CdHgZn$_2$Te$_4$ (Aem2), Cm order with 62% unlike pairs by MACE-MPA-0+D3(BJ) (machine-learned potential) -> volume 32 Å³/atom
VTiTaO6 (P42nm) by SCAN -> net magnetic moment μ 0.2 Bohr magnetons per atom
Cu2ZnGeSe4 (Pmn21), +1.6% biaxial strain in the (100) plane, other dimensions held by vdW-DF2 -> elastic strain energy 4.092 meV/atom, mean biaxial stress (tension positive) 1.615 GPa
ZrTiSi (Pnma) by PBEsol -> volume 17 Å³/atom
Cd$_5$SnS$_5$Se (Pm) by PET-OMat-S (machine-learned potential) -> enthalpy of formation -0.5 eV atom⁻¹
RbCdCO$_3$F (P$\bar{6}$m2), on the lattice of KCdCO3F by r²SCAN -> calculated band gap E$_g$ 2.6 eV; vs experiment: unstrained RbCdCO3F (P-6m2): optical gap = 5.05 eV (powder, diffuse reflectance)
CuO$_2$ (R$\bar{3}$m) by LDA -> enthalpy of formation -0.3 eV atom⁻¹
C$_9$H$_3$Cl$_2$NO$_2$S (C2/c), at 4.5 GPa by HSE06+D3 -> a-axis lattice constant 16.87 Å, lattice parameter b 5.545 Å, c 18.09 Å, density ρ 2.200 g/cm³, mean nearest-neighbour distance 1.312 Å, shortest C–neighbor distance in the first coordination shell 1.071 Å; vs experiment: C9H3Cl2NO2S (C2/c): a = 18.03 Å (single crystal, 120 K, single-crystal X-ray diffraction, on the paper's own axes)